First-principles data

Rb2AuBr (space group No. 166), keeping the Rb2AuCl lattice by revM11 -> theoretical bandgap 7.2 eV
GeIBr2 (space group No. 12), at 6 gigapascals by r2SCAN+D3(BJ) -> atomic volume 28 Å^3/atom
GaScN2 (space group C2/m) by DFT-r2SCAN -> atomic volume 10 Å^3/atom
Li2InGaO4 (space group No. 82), at 3 gigapascals by DFT-r2SCAN -> wavenumber of the lowest-lying optical phonon at the Brillouin zone centre (negative if imaginary) 153.7 1/cm
LaLuCN2O2 (space group No. 156) by DFT-HSE06 -> theoretical bandgap 5.1 eV
Nb2Mo2CN2 (space group Imm2) by r2SCAN+SOC -> density of electronic states g(E) within roughly 0.2 eV on either side of the Fermi level 0.425 states/eV per atom
L10 NbIr, +1.6% (110) biaxial strain, out-of-plane dimension fixed by vdW-DF-cx -> theoretical bandgap 0.0 eV; vs observed: unstrained NbIr (phase not stated): band gap = 0 eV (a metal, no gap)
Hg3ZnTe4 (space group No. 6), -3.6% axial strain along [100] at fixed cross-section by PET-MAD-S 1.6+D3(BJ) (machine-learned potential) -> strain-induced change in total energy 11.12 meV atom⁻¹, axial stress under uniaxial loading (tensile positive) -3.057 GPa
Na2WO2F4 (space group No. 12) by r2SCAN0+SOC -> atomic volume 15 Å^3/atom; vs observed: Na2WO2F4 (Pbcn): volume = 13.99 Å³/atom (diffraction)
barium trisulfide (BaS3) (space group No. 113), biaxial ε_∥ = +1%, (001) plane by revPBE0 -> theoretical lowest direct band-gap energy E_dir 3.291 eV; vs observed: BaS3 (P-421m): optical gap = 2.6 eV (give or take 0.1, at room temperature, from a Tauc plot of transmittance, on a polycrystalline film)
Mg3ZnS4 (space group No. 123) by DFT-r2SCAN -> atomic volume 17 Å^3/atom
BiGa3S2Te4 (space group R3m) by rVV10 -> atomic volume 27 Å^3/atom